MgAl3 in Cmmm
functional: PET-OMat-S (machine-learned potential)
volume per atom: 18 Å³ per atom

Ni8In3Bi in P-6m2, at 1.5 GPa
functional: GGA-PBE
dilatation ΔV/V: -1.149 %

TiWO5 in I4mm, at 20 GPa
functional: GGA-PBE
volume per atom: 15 Å³ per atom

ZrNbN2 in I41/amd, +3% biaxial strain in the (001) plane, other dimensions held
functional: LDA
remark: doubtful
energy relative to the unstrained structure: 43.89 meV per atom

SbCl3, sheet
functional: GGA-PBE
ionization potential (IP): 7.3 eV

Pt5IrGe2Si in Pm
functional: MACE-MPA-0 (machine-learned potential)
formation energy per atom: -0.4 eV per atom

CrTaC2 in R-3m, no spin
functional: GGA-PBEsol
remark: doubtful
electronic density of states near the Fermi level (within about 0.4 eV): 0.741 states/eV per atom

CsMnP in P4/nmm, spins ferromagnetic
functional: PW91
total magnetic moment per atom: 0.6 μB/atom

TiIn in P4/mmm, +1.5% uniaxial strain along [100]
functional: SevenNet-0 (machine-learned potential)
energy relative to the unstrained structure: 0.243 meV per atom
uniaxial stress (+ tensile, − compressive): 0.267 GPa

ordered MoSe1.5Te0.5 in P3m1, +0.5% biaxial strain in the (0001) plane
functional: PBE0@PBE
calculated smallest valence-to-conduction band gap at the same k-point: 2.300 eV
experiment: MoSe1.5Te0.5 (alloy, P63/mmc): optical gap 1.42 eV (1 layer, photoluminescence peak)

TiZr2O6 in Immm, at 1.5 GPa
functional: r2SCANh
calculated energy band gap: 3.0 eV

InGaAlAs3 in P3m1
functional: GFN1-xTB (tight binding)
softest optical mode frequency at q = 0 (negative if unstable): 14.28 cm^-1

bcc cesium
functional: GGA-PBEsol
lattice parameter a: 6.006 Å
ρ_calc: 2.037 g/cm³
mean nearest-neighbour distance: 5.201 Å
shortest Cs nearest-neighbour distance: 5.201 Å
maximum first-shell bond length around cesium: 5.201 Å
experiment: a = 6.14 Å (bcc, 263 K), density 1.87 g/cm³ (given as relative density)

Sr3Ta2SnO9 in P4/mmm
functional: MACE-MPA-0 (machine-learned potential)
remark: without LO-TO splitting
top zone-centre optical mode: 621 cm^-1

beta-silicon nitride, -1% uniaxial strain along [1-100]
functional: PBEsol+D3(BJ)
CBM effective mass: 0.49 m_e
experiment: Si3N4 (amorphous): electron mass 0.5 m_e (film, approximate value)

CuBeP in P4/nmm
functional: PET-OMat-S (machine-learned potential)
formation energy per atom: -0.1 eV per atom